Simulation summary

CdZn₃S₂Te₂ in R3m by Stillinger-Weber (force field) (remark: without LO-TO splitting) -> highest phonon wavenumber at q = 0 (without LO–TO splitting) 435 cm⁻¹
NbIr in P4/mmm, +1% [001] uniaxial strain by r2SCAN (remark: doubtful: two programs disagree under PBEsol) -> n(589 nm) 4.604, extinction coefficient k at 589 nm 3.127
Hf₂GaN in R3m by TM (remark: doubtful: it includes the strain energy of another functional's geometry) -> E_form -1.22 eV atom⁻¹
NaAuTe₂ in C2/m, +1% (001) biaxial strain by PBEsol -> atomic volume 31.5 A^3/atom
TiAu₂ in I4/mmm, -0.75% (110) biaxial strain by SOGGA -> atomic volume 16.1 A^3/atom [experimental value: unstrained TiAu2 (I4/mmm): volume 16.74 Å³/atom (diffraction)]
AgAlSe2 in I4/mcm, on the lattice of NaAlSe2 by HSE06 (remark: doubtful) -> calculated band-gap energy 0.98 eV [experimental value: unstrained AgAlSe2 (chalcopyrite, I-42d): band gap 2.55 eV]
PtNb2Se6 in C2/m, at 3 GPa by LDA -> density of states within about 0.2 eV of the Fermi energy 0.206 states/eV per atom
ScB₄Sb₅ in I4̄ by r2SCAN -> E_form 0.38 eV atom⁻¹
Sn₄Si₃Ge in P3m1, +0.75% (0001) biaxial strain by r2SCAN -> atomic volume 27.8 A^3/atom
V₂CoIrSi₂ in P4̄m2, -2% [110] uniaxial strain by HSE06 -> atomic volume 14.0 A^3/atom
CoPtSe4 in P2/m by rVV10 -> calculated band-gap energy 0.00 eV
In3Ga3PAs5 in R3, +0.5% uniaxial strain along [0001] by r2SCAN -> ΔE vs. the undeformed cell 0.176 meV atom⁻¹, applied uniaxial stress (σ > 0 for tension) 0.563 GPa
ZrMnO₄ in P2₁/c by r2SCAN -> E_form -2.82 eV atom⁻¹
TiMnFe4 in F-43m by r2SCAN (remark: doubtful) -> atomic volume 12.9 A^3/atom
Gd₂HgPtAl₈Ge₄ in C2/m by PBEsol -> E_form -0.48 eV atom⁻¹
LiSbO₂ in P4/nmm by r2SCAN -> atomic volume 13.2 A^3/atom
HfTaSe4 in P-3m1, +0.5% biaxial strain in the (0001) plane by HSE06+D3(BJ) -> calculated band-gap energy 0.00 eV
TaMnNiRh in I4̄m2, +1.5% [001] uniaxial strain by PET-OMat-S (machine-learned potential) -> atomic volume 13.9 A^3/atom
Rb₂Ag₂HfSe₄ in C222 by r2SCAN -> volumetric mass density 5.360 g/cm3, mean distance to the closest neighbouring atom 2.801 angstrom, unit cell dimension a 6.255 angstrom, b 14.01 angstrom, cell length c 6.229 angstrom, ⟨d⟩ from the Se site to its 3 NNs 2.631 angstrom
Ca₂YTe₃ in P3̄m1 by PBEsol -> lowest zone-center optical phonon frequency (negative if imaginary) 73.45 cm⁻¹
Fr₂AsOF₅ in I4mm, external pressure of 4.5 GPa by r2SCAN (remark: doubtful) -> hole conductivity effective mass (directional harmonic mean) 1.820 m_e
Cr₂MoS₂Se₄ in P3m1 by HSEsol -> calculated band-gap energy 1.08 eV
La2Zr2O7 in Fd-3m by HLE16 (remark: doubtful) -> hole conductivity effective mass (directional harmonic mean) 1.781 m_e
UCo₂Ni₂In in Imm2 by r2SCAN -> calculated band-gap energy 0.00 eV